Computed values

## MgGeZnO3 [P3m1], at the lattice parameters of MgCdZnO3
GGA-PBEsol results
mean nearest-neighbor separation: 1.995 Å
average of the 4 shortest interatomic distances from the Ge site: 2.267 Å

## Ba3CdV2O9 [P-3m1]
GGA-PBE results
remark: doubtful
hole effective mass (harmonic mean over directions): 1.083 m0

## BaSrHf2O6 [Fm-3m]
B3LYP results
theoretical band-gap energy: 5.66 eV

## PtNiTe2 [R3m]
GGA-PBE results
remark: doubtful: it includes the strain energy of another functional's geometry
E_form: -0.13 eV atom⁻¹

## Li2MnO2F [Cc], -2% biaxial strain in the (001) plane
GGA-PBEsol results
lattice parameter a: 4.961 Å
unit-cell parameter b: 8.566 Å
c-axis lattice parameter: 5.077 Å
density: 3.918 g/cm^3
mean nearest-neighbor separation: 1.926 Å
minimum distance from O to its nearest neighbors: 1.884 Å

## HgBa2MnO4 [P4/mmm]
GGA-PBEsol results
density: 6.843 g/cm^3
mean nearest-neighbor separation: 2.244 Å
lattice parameter a: 3.869 Å
average of the 4 shortest interatomic distances from the Mn site: 1.920 Å

## mitrofanovite Pt3Te4, (0001) plane strained biaxially by +3%, remaining dimensions unchanged
PBE+D3(BJ) results
mean nearest-neighbor separation: 2.685 Å
minimum distance from Pt to its nearest neighbors: 2.652 Å
longest Pt bond length in the first coordination shell: 2.768 Å

## Ca2AuGe [Amm2]
GGA-PBE results
remark: doubtful: it includes the strain energy of another functional's geometry
E_form: -0.65 eV atom⁻¹

## copper stannate [R-3]
GGA-PBEsol results
density: 6.788 g/cm^3
mean nearest-neighbor separation: 2.042 Å
lattice parameter a: 5.300 Å
c-axis lattice parameter: 13.89 Å
average of the 6 shortest interatomic distances from the Cu site: 2.109 Å

## Li6Mg5Al [P3m1]
GGA-PBEsol results
electronic density of states near the Fermi level (within about 0.4 eV): 0.347 states/eV per atom

## LuNi5 [P6/mmm]
r²SCAN results
electronic density of states near the Fermi level (within about 0.2 eV): 0.777 states/eV per atom
spin polarization around the Fermi energy: -56.11 %
highest spin magnetic moment among all atomic sites: 0.481 μ_B

## Ge3SnTi2O9 [P4/mmm]
PBE+U results
hole effective mass (harmonic mean over directions): 1.392 m0

## KLaTi2O6 [Amm2], under +2.25% shear between [100] and [001]
GGA-PBE results
mean nearest-neighbor separation: 2.054 Å
minimum distance from K to its nearest neighbors: 2.751 Å
longest K bond length in the first coordination shell: 2.999 Å

## silica [P6_222], -0.8% biaxial strain parallel to (10-10)
MACE-MPA-0 (machine-learned potential) results
V/N: 13.9 Å³/atom
expt.: unstrained SiO2 (P6222): volume = 13.23 Å³/atom (diffraction)

## ordered Ta0.25Nb0.75S2 [P2/m], -0.75% biaxial strain parallel to (001)
GGA-PBE results
V/N: 19.6 Å³/atom

## ordered Ta0.25Nb0.75As0.5P0.5 [Cm]
GGA-PBEsol results
lattice parameter a: 11.95 Å
unit-cell parameter b: 3.360 Å
c-axis lattice parameter: 6.789 Å
density: 8.533 g/cm^3
mean nearest-neighbor separation: 2.541 Å
conventional-cell β: 106.5 degrees

## TlPbBr3 [Pm-3m]
GGA-PBEsol results
hole effective mass (harmonic mean over directions): 0.123 m0
G_Hill: 6.74 GPa
VRH Young's modulus: 18.40 GPa
elastic stiffness constant C11: 56.09 GPa
elastic stiffness constant C12: 5.98 GPa

## ordered Ge0.25Si0.75O2 [C2], [001] axis strained uniaxially by -3%
GGA-PBEsol results
longest O bond length in the first coordination shell: 1.744 Å
average lateral strain: -0.128 %

## gallium arsenide [P6_3/mmc], at the lattice parameters of AlAs
GGA-PBEsol results
electronic density of states near the Fermi level (within about 0.2 eV): 0.380 states/eV per atom
average Fermi velocity: 8.479 10⁵ m/s

## ordered Cd0.5Hg0.5S [Cm], [100] axis strained uniaxially by +0.5%
GGA-PBEsol results
remark: doubtful: the gap is so narrow that the bands may be inverted
hole effective mass (harmonic mean over directions): 0.106 m0

## V2Nb3Ta2C7 [R3m], [0001] axis strained uniaxially by -1%
r²SCAN results
lattice parameter a: 3.126 Å
c-axis lattice parameter: 52.36 Å
density: 9.296 g/cm^3
mean nearest-neighbor separation: 2.176 Å
minimum distance from Nb to its nearest neighbors: 2.200 Å
longest Nb bond length in the first coordination shell: 2.248 Å

## GeSb2S4 [R-3m]
r²SCAN results
V/N: 23.4 Å³/atom

## HfSi5N8 [R-3m]
GGA-PBEsol results
hole effective mass (harmonic mean over directions): 0.614 m0

## PtAgCuAl [Pmmm], [010] axis strained uniaxially by +0.8%
SevenNet-l3i5 (machine-learned potential) results
elastic strain energy: 0.223 meV/atom
applied uniaxial stress (σ > 0 for tension): 0.612 GPa

## ordered ZnS0.5Se0.5 [P-4m2]
PET-OMat-S (machine-learned potential) results
V/N: 21.9 Å³/atom

## MgCoO2 [R-3m]
PW91 results
electronic density of states at the Fermi level N(E_F): 0.680 states/eV per atom
average Fermi velocity: 1.354 10⁵ m/s
spin polarization around the Fermi energy: -100 %
highest spin magnetic moment among all atomic sites: 2.540 μ_B

## ordered Cd0.5Hg0.5Se [P-4m2]
GGA-PBE results
K_0: 44 GPa

## ordered InSe0.75S0.25 [P3m1]
MACE-MPA-0+D3(BJ) (machine-learned potential) results
K_0: 29 GPa

## CdBe4SSe4 [Imm2]
GGA-PBEsol results
lowest q = 0 optical phonon frequency ν_opt (minus sign if imaginary): 52.71 cm⁻¹
average high-frequency dielectric constant: 6.304
zero-frequency electronic refractive index (directional average): 2.511

## La2YLuO6 [Pm], -1.6% biaxial strain parallel to (100)
GGA-PBE results
remark: doubtful
hole effective mass (harmonic mean over directions): 3.350 m0

## lanthanum aluminate [I4/mcm]
GGA-PBEsol results
theoretical band-gap energy: 3.47 eV
expt.: LaAlO3 (amorphous): band gap = 5.6 eV

## ordered PbHf0.5Ti0.5O3 [P4mm]
HSE results
theoretical direct band gap: 4.009 eV